Computed values

Crystal	Space group	System	Theory	Remark	Result	measured
Hf$_2$O$_8$SnZr	Pmm2	-	DFT (PBEsol)	-	heat of formation -3.03 eV atom⁻¹	-
Ag$_3$Ni$_3$Sn$_2$	Pm	+0.8% uniaxial strain along [100]	DFT (PBEsol)	-	length of lattice vector a 5.266 Å; cell parameter along the b axis 4.322 Å; lattice constant c 5.434 Å; theoretical density 9.914 g/cm3; average nearest-neighbour interatomic distance 2.586 Å; shortest Ni–neighbor distance in the first coordination shell 2.501 Å	-
CaF2-type NiSi$_2$	-	-0.75% biaxial strain in the (001) plane	DFT (PBE)	without LO-TO splitting	highest Γ-point phonon frequency 320 cm-1	-
CuCo2BiO4	C2/m	-	MACE-MPA-0 (machine-learned potential)	-	frequency of the lowest Γ-point optical mode (negative values denote imaginary frequencies) -35.32 cm-1	-
C$_4$NbSi$_3$	P3m1	-	DFT (PBEsol)	-	heat of formation -0.02 eV atom⁻¹	-
Cd$_3$S$_4$Zn	Pm	-	HSE06@PBE	-	calculated minimum direct energy gap 2.191 eV	-
IrCo	R-3m	-2.4% biaxial strain in the (11-20) plane, other dimensions held	DFT (PBEsol)	-	average nearest-neighbour interatomic distance 2.507 Å; shortest Co–neighbor distance in the first coordination shell 2.507 Å; d$_{max}$ from Co to its first coordination shell 2.635 Å	-
GeS$_2$Se$_2$Sn	-	isolated sheet	DFT (PBE)	-	EA 5.64 eV	-
AlMoTi	F-43m	-	EAM (force field)	-	elastic modulus C$_{11}$ 68.93 GPa; elastic modulus C$_{12}$ 71.71 GPa; elastic modulus C$_{44}$ -7.42 GPa	-
CuIr	P-6m2	-	r2SCAN meta-GGA	-	heat of formation 0.12 eV atom⁻¹	-
NaNbO$_3$	R3m	-	r2SCAN meta-GGA	doubtful	average nearest-neighbour interatomic distance 2.016 Å	-
GeSi	Pmma	+1% biaxial strain in the (001) plane, other dimensions held	r2SCAN meta-GGA	-	calculated minimum direct energy gap 0.813 eV	-
cubic perovskite Cl$_3$CsGe	-	-	HSE06@PBE	-	calculated energy band gap 1.70 eV	-
Cd$_3$Se$_5$Zn$_2$	R3m	+1.5% biaxial strain in the (11-20) plane	r2SCAN meta-GGA	-	length of lattice vector a 4.226 Å; lattice constant c 52.73 Å; theoretical density 5.348 g/cm3; average nearest-neighbour interatomic distance 2.559 Å; shortest Se–neighbor distance in the first coordination shell 2.464 Å; d$_{max}$ from Se to its first coordination shell 2.671 Å	-
Ca$_3$Sb$_4$Zn$_4$	Immm	-	PET-OMAD-S (machine-learned potential)	without LO-TO splitting	highest Γ-point phonon frequency 223 cm-1	-
GaAl2	I4/mmm	-1.6% uniaxial strain along [100]	AM05	doubtful: the k-mesh, or the interpolation on it, may be too coarse	average DOS within approximately ±0.2 eV of the Fermi level 0.347 states/eV per atom; average Fermi velocity 13.11 10⁵ m/s	-
Ge$_2$SiSn	Cm	-	r2SCAN meta-GGA	-	atomic volume 24.8 Å³/atom	-
HfO$_7$Y$_2$Zr	Cm	-	DFT (PBE)	doubtful	directionally averaged hole effective mass (harmonic mean) 2.424 m_e	-
Cd$_2$MgS$_4$Zn	P3m1	P3m1 order with 20% unlike pairs	DFT (PBEsol)	-	theoretical density 4.046 g/cm3; average nearest-neighbour interatomic distance 2.425 Å; length of lattice vector a 4.000 Å; lattice constant c 26.22 Å	-
Al$_2$CoNi	Pmn2$_1$	-	BLYP	-	heat of formation -0.37 eV atom⁻¹	-
Ga$_4$P$_3$Sb	Amm2	-	DFT (PBE)	-	theoretical density 4.451 g/cm3; average nearest-neighbour interatomic distance 2.421 Å; length of lattice vector a 4.016 Å; cell parameter along the b axis 8.052 Å; lattice constant c 11.39 Å; mean bond length between the Ga site and its 4 nearest neighbours 2.466 Å	-
WZ AlAs	-	on the lattice of GaAs	PBE+D3(BJ)	-	Hill-averaged shear modulus G$_H$ 39.77 GPa; polycrystalline Young's modulus (Hill) 100.1 GPa; elastic modulus C$_{11}$ 127.9 GPa; elastic modulus C$_{12}$ 46.50 GPa; elastic modulus C$_{13}$ 31.14 GPa	unstrained AlAs (F-43m): shear modulus = 42.4 GPa, Young's modulus = 116 GPa
AsInO$_4$	P3$_1$21	-	HSE06@PBE	-	calculated energy band gap 4.18 eV	-
tetragonal GeO$_2$	-	-	DFT (PBE)	-	calculated minimum direct energy gap 2.068 eV	band gap = 4.68 eV (rutile, 10 K, optical absorption)
Al$_2$As$_3$Ga$_2$P	P-4m2	+1% biaxial strain in the (001) plane	DFT (PBEsol)	doubtful	static ε$_r$ 13.2	-
GdEu2Rh7B2	P63/mmc	-	PBE+U	-	maximum local spin moment 6.920 μ_B	-
Cr$_2$F$_4$FeInO$_4$	-	isolated sheet	DFT (PBE)	not the ground state	maximum local spin moment 3.741 μ_B	-
AlIn$_2$O$_6$Sc	P-6m2	-	DFT (PBE)	-	calculated minimum direct energy gap 2.226 eV	-
zinc-blende GaN	F-43m	-	GW (G0W0@PBE)	-	calculated energy band gap 2.42 eV	band gap = 3.27 eV (sphalerite)
Mg$_3$N$_2$O$_8$	P2$_1$/c	+2% uniaxial strain along [001]	DFT (PBE)	-	ΔE vs. the undeformed cell 1.333 meV/atom; uniaxial stress (tension positive) 2.262 GPa	-
Pb2SSe	R-3m	-	DFT (PBE)	without LO-TO splitting	highest Γ-point phonon frequency 182 cm-1	-
NiTi	P21/m	-1.5% biaxial strain in the (010) plane	PET-MAD-S 1.6 (machine-learned potential)	-	atomic volume 13.4 Å³/atom	unstrained NiTi (P21/m): volume = 13.68 Å³/atom (diffraction)